Calculated properties

ZB InP
functional: PBE+D3(BJ)
isotropic shear modulus μ (Hill approximation): 31.42 GPa
polycrystalline Young's modulus (Hill): 81.22 GPa
elastic constant C11: 91.82 GPa
elastic constant C12: 51.93 GPa
elastic constant C44: 42.61 GPa
experiment: shear modulus 34.3 GPa (isotropic average of measured elastic constants), Young's modulus 95 GPa (polycrystal), C11 101.1 GPa (zincblende, 300 K), C12 57.6 GPa (cubic ZnS structure), C44 46 GPa (single crystal, 298 K)

BaTiS3 (space group #160)
functional: DFT (LDA)
isotropic shear modulus μ (Hill approximation): 35.62 GPa
polycrystalline Young's modulus (Hill): 93.02 GPa
energy relative to the Amm2 phase: -0.46 meV atom⁻¹
Poisson's ratio from the Hill-averaged bulk and shear moduli: 0.306
v_L (polycrystal): 5.361 km s⁻¹
isotropic aggregate V_S: 2.837 km s⁻¹

MgCa2TeO6 (space group #225)
functional: DFT (r2SCAN)
isotropic shear modulus μ (Hill approximation): 92.46 GPa
polycrystalline Young's modulus (Hill): 228.1 GPa
elastic constant C11: 274.6 GPa
elastic constant C12: 76.57 GPa
elastic constant C44: 88.33 GPa

TaMo (space group Cmmm)
functional: MACE-MPA-0 (machine-learned potential)
isotropic shear modulus μ (Hill approximation): 83.33 GPa
polycrystalline Young's modulus (Hill): 225.5 GPa
Poisson's ratio from the Hill-averaged bulk and shear moduli: 0.353
v_L (polycrystal): 5.184 km s⁻¹
isotropic aggregate V_S: 2.468 km s⁻¹
elastic Debye temperature θ_D: 322.7 K

ordered Sn0.75Si0.25O2 (space group #71)
functional: MACE-MPA-0 (machine-learned potential)
isotropic shear modulus μ (Hill approximation): 90.55 GPa
polycrystalline Young's modulus (Hill): 234.1 GPa

PdFe (space group #166)
functional: EAM (force field)
isotropic shear modulus μ (Hill approximation): 52.84 GPa
polycrystalline Young's modulus (Hill): 143.8 GPa
elastic constant C11: 269.6 GPa
elastic constant C12: 135.7 GPa
elastic constant C13: 113.7 GPa
elastic constant C33: 282.4 GPa

Co3Cu3Sn2 (space group #25)
functional: SevenNet-0 (machine-learned potential)
isotropic shear modulus μ (Hill approximation): 30.36 GPa
polycrystalline Young's modulus (Hill): 84.46 GPa
Poisson's ratio from the Hill-averaged bulk and shear moduli: 0.391
v_L (polycrystal): 4.271 km s⁻¹
isotropic aggregate V_S: 1.807 km s⁻¹
elastic Debye temperature θ_D: 255.4 K

Cu2GaAlO4 (space group #164)
functional: MACE-MPA-0+D3(BJ) (machine-learned potential)
isotropic shear modulus μ (Hill approximation): 65.32 GPa
polycrystalline Young's modulus (Hill): 172.9 GPa
elastic constant C11: 248.2 GPa
elastic constant C12: 85.56 GPa
elastic constant C13: 96.08 GPa
elastic constant C33: 485.4 GPa

GaAl2Sb3 (space group #119)
functional: DFT-PBEsol
isotropic shear modulus μ (Hill approximation): 29.54 GPa
polycrystalline Young's modulus (Hill): 74.75 GPa
elastic constant C11: 97.88 GPa
elastic constant C12: 22.13 GPa
elastic constant C13: 39.43 GPa

Ba2ZrNbO6 (space group #225)
functional: SevenNet-l3i5 (machine-learned potential)
isotropic shear modulus μ (Hill approximation): 72.61 GPa
polycrystalline Young's modulus (Hill): 188.4 GPa
elastic constant C11: 282.9 GPa
elastic constant C12: 91.38 GPa
elastic constant C44: 60.26 GPa
Poisson's ratio from the Hill-averaged bulk and shear moduli: 0.298

ScVC2 (space group #166)
functional: PET-OMat-S (machine-learned potential)
isotropic shear modulus μ (Hill approximation): 152.7 GPa
polycrystalline Young's modulus (Hill): 372.5 GPa
elastic constant C11: 416.3 GPa
elastic constant C12: 121.2 GPa
elastic constant C13: 129.9 GPa
elastic constant C33: 395.8 GPa

Ti4S5TeSe2 (space group #8)
functional: PET-OMat-S (machine-learned potential)
isotropic shear modulus μ (Hill approximation): 21.63 GPa
polycrystalline Young's modulus (Hill): 55.20 GPa
Poisson's ratio from the Hill-averaged bulk and shear moduli: 0.276
v_L (polycrystal): 4.144 km s⁻¹
isotropic aggregate V_S: 2.304 km s⁻¹
elastic Debye temperature θ_D: 274.1 K

InAlSe3 (space group #155)
functional: DFT (LDA)
isotropic shear modulus μ (Hill approximation): 27.87 GPa
polycrystalline Young's modulus (Hill): 74.37 GPa
elastic constant C11: 121.5 GPa
elastic constant C12: 64.01 GPa
elastic constant C13: 46.49 GPa
elastic constant C33: 118.6 GPa

ZnSnO2 (space group #99)
functional: vdW-DF2
isotropic shear modulus μ (Hill approximation): 14.29 GPa
polycrystalline Young's modulus (Hill): 39.02 GPa
elastic constant C11: 100.7 GPa
elastic constant C12: 98.12 GPa
elastic constant C13: 28.21 GPa

YSc2In2N5 (space group #166)
functional: MACE-MPA-0+D3(BJ) (machine-learned potential)
isotropic shear modulus μ (Hill approximation): 107.2 GPa
polycrystalline Young's modulus (Hill): 267.4 GPa
elastic constant C11: 361.9 GPa
elastic constant C12: 117.8 GPa
elastic constant C13: 94.72 GPa
elastic constant C33: 268.0 GPa

ZrNbMn (space group #74)
functional: SevenNet-0 (machine-learned potential)
remark: doubtful: it relaxed to a cell whose proportions differ from the given one's by over 8%
isotropic shear modulus μ (Hill approximation): 26.52 GPa
polycrystalline Young's modulus (Hill): 75.49 GPa

ordered Na0.5Li0.5Cl (space group #123)
functional: PET-OMat-S (machine-learned potential)
isotropic shear modulus μ (Hill approximation): 16.72 GPa
polycrystalline Young's modulus (Hill): 41.68 GPa
elastic constant C11: 49.54 GPa
elastic constant C12: 16.64 GPa
elastic constant C13: 15.99 GPa
elastic constant C33: 50.22 GPa

Si-I
functional: DFT-PBE
isotropic shear modulus μ (Hill approximation): 62.67 GPa
polycrystalline Young's modulus (Hill): 152.2 GPa
elastic constant C11: 153.2 GPa
elastic constant C12: 56.80 GPa
elastic constant C44: 74.73 GPa
experiment: shear modulus 68.1 GPa (Voigt average of single-crystal constants), Young's modulus 162 GPa, C11 165.6 GPa (298 K), C12 65.23 GPa (diamond cubic, single crystal), C44 79.6 GPa (cubic, single crystal, 298 K)

BaSrRu2O6 (space group #225)
functional: SevenNet-0 (machine-learned potential)
isotropic shear modulus μ (Hill approximation): 52.90 GPa
polycrystalline Young's modulus (Hill): 141.2 GPa
elastic constant C11: 196.2 GPa
elastic constant C12: 115.4 GPa
elastic constant C44: 63.36 GPa
Poisson's ratio from the Hill-averaged bulk and shear moduli: 0.335

ordered Hf0.5Zr0.5S2 (space group #11)
functional: SevenNet-l3i5 (machine-learned potential)
isotropic shear modulus μ (Hill approximation): 35.79 GPa
polycrystalline Young's modulus (Hill): 92.11 GPa
Poisson's ratio from the Hill-averaged bulk and shear moduli: 0.287
v_L (polycrystal): 4.702 km s⁻¹
isotropic aggregate V_S: 2.571 km s⁻¹
elastic Debye temperature θ_D: 312.7 K

ordered AlSb0.5As0.5 (space group #115), on the lattice of Ga2SbAs
functional: SevenNet-0 (machine-learned potential)
isotropic shear modulus μ (Hill approximation): 22.06 GPa
polycrystalline Young's modulus (Hill): 58.25 GPa
elastic constant C11: 84.65 GPa
elastic constant C12: 31.10 GPa
elastic constant C13: 44.21 GPa
elastic constant C33: 79.15 GPa

La3ScAg4 (space group Im-3m)
functional: PET-OMat-S (machine-learned potential)
isotropic shear modulus μ (Hill approximation): 19.29 GPa
polycrystalline Young's modulus (Hill): 51.75 GPa
elastic constant C11: 75.12 GPa
elastic constant C12: 43.80 GPa
elastic constant C44: 22.18 GPa

PtPdFe2 (space group C2/m)
functional: SevenNet-0 (machine-learned potential)
isotropic shear modulus μ (Hill approximation): 54.82 GPa
polycrystalline Young's modulus (Hill): 149.0 GPa
Poisson's ratio from the Hill-averaged bulk and shear moduli: 0.359
v_L (polycrystal): 4.494 km s⁻¹
isotropic aggregate V_S: 2.107 km s⁻¹
elastic Debye temperature θ_D: 293.8 K

ordered CdSe0.5Te0.5 (space group #156)
functional: DFT-PBE
isotropic shear modulus μ (Hill approximation): 13.52 GPa
polycrystalline Young's modulus (Hill): 36.34 GPa
energy relative to the R3m phase: 2.52 meV atom⁻¹

wurtzite SiGe (space group P63mc)
functional: GFN1-xTB (tight binding)
isotropic shear modulus μ (Hill approximation): 38.15 GPa
polycrystalline Young's modulus (Hill): 97.98 GPa
elastic constant C11: 133.3 GPa
elastic constant C12: 52.17 GPa
elastic constant C13: 39.84 GPa
elastic constant C33: 150.6 GPa

ordered Cd0.5Mg0.5S (space group #156)
functional: PET-OMat-S (machine-learned potential)
isotropic shear modulus μ (Hill approximation): 18.17 GPa
polycrystalline Young's modulus (Hill): 49.04 GPa
elastic constant C11: 79.28 GPa
elastic constant C12: 45.16 GPa
elastic constant C13: 38.44 GPa
elastic constant C33: 85.32 GPa

Ga3As2Sb (space group #6), on the lattice of Al3As2Sb
functional: DFT-PBE
remark: doubtful
isotropic shear modulus μ (Hill approximation): 34.57 GPa
polycrystalline Young's modulus (Hill): 85.95 GPa
Poisson's ratio from the Hill-averaged bulk and shear moduli: 0.243
v_L (polycrystal): 4.425 km s⁻¹
isotropic aggregate V_S: 2.577 km s⁻¹
elastic Debye temperature θ_D: 288.9 K

Mo3Ag (space group #10)
functional: PET-MAD-S 1.6 (machine-learned potential)
isotropic shear modulus μ (Hill approximation): 76.13 GPa
polycrystalline Young's modulus (Hill): 202.4 GPa

Au4InAg (space group R3)
functional: PET-OMAD-S (machine-learned potential)
isotropic shear modulus μ (Hill approximation): 22.00 GPa
polycrystalline Young's modulus (Hill): 62.64 GPa
elastic constant C11: 160.0 GPa
elastic constant C12: 132.4 GPa
elastic constant C13: 117.4 GPa
elastic constant C33: 183.0 GPa

NaAg4Sb2 (space group R-3m)
functional: PET-OMat-S (machine-learned potential)
isotropic shear modulus μ (Hill approximation): 9.21 GPa
polycrystalline Young's modulus (Hill): 25.41 GPa
elastic constant C11: 89.05 GPa
elastic constant C12: 53.57 GPa
elastic constant C13: 16.40 GPa
elastic constant C33: 31.51 GPa

VSnS4 (space group #65)
functional: PET-OMat-S (machine-learned potential)
isotropic shear modulus μ (Hill approximation): 33.70 GPa
polycrystalline Young's modulus (Hill): 88.28 GPa
Poisson's ratio from the Hill-averaged bulk and shear moduli: 0.310
v_L (polycrystal): 5.585 km s⁻¹
isotropic aggregate V_S: 2.931 km s⁻¹
elastic Debye temperature θ_D: 353.6 K

ordered In0.5Ga0.5Sb (space group #156)
functional: MACE-MPA-0 (machine-learned potential)
isotropic shear modulus μ (Hill approximation): 21.63 GPa
polycrystalline Young's modulus (Hill): 55.82 GPa
elastic constant C11: 74.18 GPa
elastic constant C12: 34.14 GPa
elastic constant C13: 24.11 GPa
elastic constant C33: 86.07 GPa